Calculated properties

Compound; Space group; System; Method; Mean atomic volume [Å³/atom]; measured
delta-gallium selenide; -; -; MACE-MPA-0+D3(BJ) (machine-learned potential); 24.7; volume 24.41 Å³/atom (diffraction)
Sc3InYN5; I4mm, No. 107; -; GGA-PBEsol; 12.2; -
Sr2Y2CP2; P-6m2; +1.5% uniaxial strain along [1-100]; GGA-PBEsol; 26.3; -
Zr18FeCo4Si4; Pm, No. 6; -; GGA-PBE; 19.1; -